{"compound": "α-tellurium(IV) oxide", "method": "PET-OMat-S (machine-learned potential)", "average volume per atom [Å^3/atom]": 15.8, "lab value": "volume 14.70 Å³/atom (diffraction)"}
{"compound": "L12 PdPt3", "method": "r2SCAN", "average volume per atom [Å^3/atom]": 15.2}